First-principles data

compound, space group, case, theory, result, expt.
NaLiNb2O6, R3, "Pb substituting for Li, 1 in 4", GGA-PBEsol, calculated widest band gap in the vicinity of the Fermi level 2.053 eV; calculated E_gap (HOMO-LUMO) 0.000 eV, -
Sb2SeTe2, R3m, "2D form, 2-layer stack", r²SCAN+D4, electron band mass 0.12 m0, -
ZnMgO2, R-3m, -, HSE06@PBE, calculated energy gap 4.5 eV, "ZnMgO2 (alloy, P63mc): band gap = 4.5 eV (film)"
TaSi2, Fddd, "(001) surface, 13.0 Å film", GGA-PBEsol, density of states N(E) averaged over approximately E_F ± 0.2 eV 0.612 states/eV per atom, -